trigonal aluminum tungsten rhenium oxide AlWReO8 [P3m1, no. 156] / r2SCAN+rVV10 / distance to the next valence band 0.00 eV
rhombohedral lead iron oxide PbFeO3 [R-3, no. 148] / r2SCAN+U / calculated band gap 0.00 eV
trigonal strontium calcium cadmium fluoride SrCaCdF6 [P-31c, no. 163] / DFT-r2SCAN / electron density of states mass 0.61 m_e / effective density of conduction states at 300 K 1.2e+19 per cm³ / distance to the next conduction band 1.09 eV / hole mass 18 m_e / hole density of states mass 26 m_e / effective density of valence states at 300 K 3.3e+21 per cm³
rhombohedral barium strontium chromium oxide BaSrCr2O8 [R-3, no. 148] / DFT-r2SCAN / nearest neighbours (Cr–O) 1.63 Å / nearest neighbours (Sr–O) 2.54 Å / nearest neighbours (Ba–O) 2.86 Å
tetragonal BaPt2In2 intermetallic [I4/mmm, no. 139] / DFT-r2SCAN / absorption of a small sphere in water (400 to 700 nm) 27 μm²/μm³ / absorption of a small sphere in water (700 to 1350 nm) 5.3 μm²/μm³
orthorhombic Sr2ZnAl3 intermetallic [Pmm2, no. 25] / DFT-r2SCAN / states at the Fermi level per eV per atom of its element (Sr 4d) 0.50 / states at the Fermi level per eV per atom of its element (Zn 3d) 0.009 / states at the Fermi level per eV per atom of its element (Al 3p) 0.48
monoclinic lanthanum gallium germanide La5Ga2Ge5 [C2/m, no. 12] / DFT-r2SCAN / formation energy -0.85 eV per atom
orthorhombic HfTaCr intermetallic [Imma, no. 74] / DFT-r2SCAN / shear modulus 49.4 GPa / Young's modulus 131 GPa / Poisson ratio 0.33 / density 12.8 g/cm³ / hydrostatic bulk modulus 126 GPa / universal anisotropy index 0.36
orthorhombic TmPtAl intermetallic [Pnma, no. 62] / DFT-r2SCAN / states at the Fermi level 0.39 per eV per atom
trigonal ScCu2AgGa2 intermetallic [P-3m1, no. 164] / DFT-r2SCAN / nearest neighbours (Cu–Ga) 2.45 Å / nearest neighbours (Cu–Ag) 2.83 Å / nearest neighbours (Sc–Ga) 2.89 Å
tetragonal NbV2Ru3 intermetallic [P4/mmm, no. 123] / DFT-r2SCAN / states at the Fermi level 0.70 per eV per atom
cubic MnRuPdGa intermetallic [F-43m, no. 216] / DFT-r2SCAN / interband ε2 (0.5 eV) 58 / interband ε2 (0.75 eV) 40 / interband ε2 (1 eV) 30 / interband ε2 (1.25 eV) 27 / interband ε2 (1.5 eV) 22 / interband ε2 (2 eV) 18
tiemannite (mercury(II) selenide) / r2SCAN+rVV10 / shear modulus 12.6 GPa / Young's modulus 34.9 GPa / Poisson ratio 0.39 / density 8.00 g/cm³ / hydrostatic bulk modulus 53.4 GPa / universal anisotropy index 1.8; vs expt.: shear modulus 14.8 GPa (isotropic average of measured elastic constants), Poisson's ratio 0.361 (isotropic average of measured elastic constants), density 8.239 g/cm³ (tiemannite, X-ray), bulk modulus 50 GPa (zincblende)
PbSiO3 [P2/c] / DFT-r2SCAN / electron mass (along b) 0.53 m_e / electron mass (at 19° from the normal to the ab plane) 1.6 m_e / electron mass (at 19° from a) 4.6 m_e
cubic Ba3Rh4In4 intermetallic [I-43m, no. 217] / DFT-r2SCAN / permittivity at 633 nm (ε1) -2.1 / permittivity at 633 nm (ε2) 11
tetragonal thallium indium chloride Tl3InCl6 [P42/m, no. 84] / r2SCAN+rVV10 / calculated band gap 3.38 eV
Fr2TlVF6 [R-3m] / r2SCAN+U / quadrupole coupling size (V) 10.6 MHz / highest NQR line (V) 2.27 MHz / field gradient Vzz (F) 6.11 ×10²¹ V/m² / field gradient's asymmetry (F) 0.31
orthorhombic Mo2NiRh intermetallic [Pmmn, no. 59] / DFT-r2SCAN / interband ε2 (0.5 eV) 118 / interband ε2 (0.75 eV) 69 / interband ε2 (1 eV) 56 / interband ε2 (1.25 eV) 43 / interband ε2 (1.5 eV) 40 / interband ε2 (2 eV) 34
orthorhombic indium tungsten oxide InWO4 [Cmmm, no. 65] / GW (G0W0 from r2SCAN) / calculated least direct gap 2.04 eV / distance between the two spins' valence tops 2.65 eV / distance between the two spins' conduction bottoms 0.20 eV / quasiparticle weight at valence top 0.75 / quasiparticle weight at conduction bottom 0.78
orthorhombic vanadium tungsten oxide VW4O12 [Fmmm, no. 69] / r2SCAN+U / bulk modulus 171 GPa
Au8Zn2Ga [C2/m] / DFT-r2SCAN / mean Bader charge (Au) -0.27 e / mean Bader charge (Zn) 0.68 e / mean Bader charge (Ga) 0.78 e
orthorhombic lead protactinium fluoride PbPa2F11 [Ibam, no. 72] / DFT-r2SCAN / states at the Fermi level 0.56 per eV per atom
monoclinic CrPSe3S [C2/m, no. 12] / r2SCAN+rVV10 / Neel temperature 68 K / mean field temperature 165 K / Curie Weiss temperature 165 K / magnon bandwidth 60 meV
CsSbS6 [P21/c] / r2SCAN+rVV10 / electron density of states mass 1.9 m_e / effective density of conduction states at 300 K 6.8e+19 per cm³ / distance to the next conduction band 0.00 eV / hole mass 3.2 m_e / hole density of states mass 2.9 m_e / effective density of valence states at 300 K 1.3e+20 per cm³
tetragonal strontium calcium germanide Sr2CaGe2 [P4/mbm, no. 127] / DFT-r2SCAN / nearest neighbours (Ge–Ge) 2.56 Å / nearest neighbours (Ca–Ge) 3.25 Å / nearest neighbours (Sr–Ge) 3.33 Å
tetragonal manganese iron silicide MnFe3Si8 [P4/mmm, no. 123] / DFT-r2SCAN / colour CIELAB (L*) 72 / colour CIELAB (a*) -1 / colour CIELAB (b*) 1 / colour CIELAB (C*) 2
monoclinic cesium rubidium thallium fluoride Cs3RbTl2F6 [C2/m, no. 12] / DFT-r2SCAN / electron mass (at 16° from c) 0.53 m_e / electron mass (along b) 0.65 m_e / electron mass (at 16° from the normal to the bc plane) 0.83 m_e
FeCo2SnN [P4/mmm] / DFT-r2SCAN / resistivity times mean free path along worst axis 31.6 ×10⁻¹⁶ Ω m² / spin polarisation of current 5 %
tetragonal Li2Mn2As2H [I4/mmm, no. 139] / DFT-r2SCAN / nearest neighbours (Mn–H) 1.95 Å / nearest neighbours (Li–H) 2.35 Å / nearest neighbours (Mn–As) 2.59 Å
CuTa2O6 [Immm] / DFT-r2SCAN / nearest neighbours (Ta–O) 1.94 Å / nearest neighbours (Cu–O) 1.96 Å
orthorhombic LaIrIn4 intermetallic [Pmma, no. 51] / DFT-r2SCAN / interband ε2 (0.5 eV) 27 / interband ε2 (0.75 eV) 29 / interband ε2 (1 eV) 33 / interband ε2 (1.25 eV) 41 / interband ε2 (1.5 eV) 39 / interband ε2 (2 eV) 31
cubic plutonium(II) hydride [Fm-3m, no. 225] / DFT-r2SCAN / mean Bader charge (Pu) 1.42 e / mean Bader charge (H) -0.71 e